Calculated properties

Na3Sr3Sb2Bi (P-62m, no. 189), (10-10) facet, t_film = 14.2 Å / HSEsol+SOC / calculated minimum vertical band gap: 0.616 eV
In2ZrTe3 (C2/m, no. 12), (010) facet, t_film = 12.8 Å / DFT (r2SCAN) / calculated minimum vertical band gap: 0.510 eV
ilmenite zinc tin trioxide, (11-20) facet, t_film = 10.6 Å / hybrid DFT (HSE06) / calculated minimum vertical band gap: 3.102 eV [observed: bulk ZnSnO3 (R-3): optical gap 3.7 eV (at an unstated temperature, by optical absorption)]
pyrite-type GeN2 (Pa-3) / TPSS / calculated minimum vertical band gap: 3.118 eV
GaI2 (digallium tetraiodide) (C2, no. 5), (100) facet, t_film = 12.4 Å / hybrid DFT (HSE06) / calculated minimum vertical band gap: 3.435 eV
Pb2SnS2Te (P-3m1, no. 164) / DFT (PBEsol) / calculated minimum vertical band gap: 0.172 eV
CdZn4Se2Te3 (Cm, no. 8) / DFT (r2SCAN) / calculated minimum vertical band gap: 1.337 eV
KAuO2 (potassium aurate(III)) (Cmcm, no. 63) / WC / calculated minimum vertical band gap: 1.896 eV
TiNiGe, film, in (110) orientation,, thickness t ≈ 8 Å (ordered-cell indices), Si substitution at the outermost Ge sites / DFT (PBEsol) (remark: doubtful: the gap is so narrow that the bands may be crossed or inverted) / calculated minimum vertical band gap: 0.133 eV
RbCl2F (Cm, no. 8), (010) facet, t_film = 11.5 Å / HISS / calculated minimum vertical band gap: 5.199 eV
Ba2SbSnP (P2_1/m, no. 11), (010) facet, t_film = 9.2 Å / HSEsol / calculated minimum vertical band gap: 1.390 eV
BaZrPd2Sb2 (P-3m1), (11-20) surface, 4.6 Å film / hybrid DFT (HSE06) / calculated minimum vertical band gap: 0.997 eV
LiScIrSb (F-43m) / hybrid DFT (HSE06) / calculated minimum vertical band gap: 1.553 eV / orientationally averaged effective hole mass (harmonic average): 0.275 m₀
RaPo3 (P4/mbm, no. 127) / hybrid DFT (HSE06) (remark: doubtful: the k-points may have missed a band edge, or a crossing of bands) / calculated minimum vertical band gap: 1.190 eV
CdZn3S2Te2 (P3m1, no. 156), (11-20) facet, t_film = 10.3 Å / r2SCAN+SOC / calculated minimum vertical band gap: 1.754 eV
CdZn2STe2 (P3m1, no. 156) / hybrid DFT (HSE06) / calculated minimum vertical band gap: 1.556 eV
WMoS3Se (P2/m), sheet, 2 layers / TM / calculated minimum vertical band gap: 1.565 eV
SrO2 (strontium dioxide) (Immm, no. 71), (100) facet, t_film = 10.5 Å / GW (G0W0 from r2SCAN) (remark: doubtful) / calculated minimum vertical band gap: 4.149 eV
BaBi2O6 (P-31m), (11-20) surface, 5.6 Å film / DFT (LDA) / calculated minimum vertical band gap: 0.781 eV [observed: bulk BaBi2O6 (P-31m): optical gap 1.93 eV (diffuse reflectance)]
NaAg2Cl3 (I4/mmm, no. 139), (001) facet, t_film = 16.4 Å / DFT (r2SCAN) / calculated minimum vertical band gap: 3.207 eV
In2BiO5 (C2/c, no. 15), (110) facet, t_film = 10.0 Å / DFT (r2SCAN) (remark: doubtful: the cells may differ in a second way, such as a distortion that only some of them made, so their differences needn't come from the stated change) / calculated minimum vertical band gap: 1.611 eV
LaAgOSe (P4/nmm, no. 129), (100) facet, t_film = 8.2 Å / HISS / calculated minimum vertical band gap: 2.109 eV
Sc2InAlN4 (P4mm, no. 99), (110) facet, t_film = 8.9 Å / r2SCAN+D3(BJ) / calculated minimum vertical band gap: 1.563 eV
In4AlAs3Sb2 (Cm, no. 8), (010) facet, t_film = 8.7 Å / DFT (PBEsol) / calculated minimum vertical band gap: 0.911 eV
ordered Hf0.25Zr0.75S2 (P2/m, no. 10), 2D sheet, thickness 1 layer / rVV10 / calculated minimum vertical band gap: 1.217 eV
CdZn4S2Se3 (Imm2, no. 44), (100) facet, t_film = 5.9 Å / DFT (PBEsol) / calculated minimum vertical band gap: 1.860 eV
CaBiO2I (Cmcm, no. 63), (110) facet, t_film = 20.9 Å / HSE12 / calculated minimum vertical band gap: 4.250 eV
In3Al2P4Sb (R3m, no. 160), (11-20) facet, t_film = 6.2 Å / hybrid DFT (HSE06) / calculated minimum vertical band gap: 0.956 eV
YbH2O2Cl (P2_1/m, no. 11) / hybrid DFT (HSE06) (remark: doubtful; 4f levels left out) / calculated minimum vertical band gap: 6.269 eV
Tl2HgSnTe4 (I-42m, no. 121), (100) facet, t_film = 8.4 Å / WC / calculated minimum vertical band gap: 1.099 eV
Ba4AsBr5 (Immm, no. 71) / DFT (PBEsol) / calculated minimum vertical band gap: 1.495 eV
Cu2HgSiSeTe3 (Cm, no. 8), (010) facet, t_film = 8.5 Å / hybrid DFT (HSE06) (remark: doubtful: the cells may differ in a second way, such as a distortion that only some of them made, so their differences needn't come from the stated change) / calculated minimum vertical band gap: 1.652 eV